Computed values

Al4NPAs2 (R3m) | GFN1-xTB (tight binding) | atomic volume: 19 Å³/atom
Ni9Al3C (P4/mmm, tetragonal) | GGA-PBE | maximum site-projected spin moment: 0.000 μB
PdAu (R-3m, rhombohedral), +0.5% biaxial strain in the (0001) plane | GGA-PBEsol (remark: doubtful) | average DOS within approximately ±0.2 eV of the Fermi level: 0.662 states/eV per atom
AuCu3-type ThSn3 | PET-MAD-S 1.6 (machine-learned potential) | speed of sound (longitudinal, polycrystalline): 3.359 km/s | aggregate shear-wave velocity V_S: 1.499 km/s | θ_D from the mean sound velocity: 169.7 K
Pt3NiGeSi3 (Pm, monoclinic), at 16 GPa | GGA-PBEsol | lattice parameter along the a axis: 5.336 Å | b lattice parameter: 3.489 Å | cell length c: 5.796 Å | D_calc: 12.32 g/cm3 | mean nearest-neighbour distance: 2.340 Å | distance from platinum to the closest atom in its first coordination shell: 2.312 Å
LuSbAs (C2, monoclinic), +3% uniaxial strain along [010] | GGA-PBEsol | longest As–X distance (X = first-shell neighbor): 3.230 Å | mean transverse normal strain: -0.839 %
Pb2ZrGeO6 (Pmm2, orthorhombic) | HSEsol | computed band gap: 3.3 eV
cubic BAs (F-43m, cubic), -0.5% biaxial strain in the (001) plane | HSE06@PBE | computed band gap: 1.8 eV [expt.: unstrained BAs (zincblende, F-43m): band gap 1.82 eV]
WAsI (P-6m2, hexagonal) | rev-vdW-DF2 | lattice parameter along the a axis: 3.393 Å | cell length c: 12.96 Å | D_calc: 9.917 g/cm3 | mean nearest-neighbour distance: 2.690 Å
CdZn3S4 (P3m1, trigonal), +2.4% uniaxial strain along [0001], other dimensions held | PBEsol0 | computed band gap: 3.0 eV [expt.: Cd0.25Zn0.75S (alloy, P63mc): band gap 3.2 eV (film, optical absorption)]
Eu3Ag6Pb5 (Pmmn, orthorhombic) | PBE+U | lattice parameter along the a axis: 4.859 Å | b lattice parameter: 13.97 Å | cell length c: 10.99 Å
WNb (Cmmm) | GGA-PBEsol | average DOS within approximately ±0.2 eV of the Fermi level: 0.597 states/eV per atom | ⟨v_F⟩: 7.683 10⁵ m/s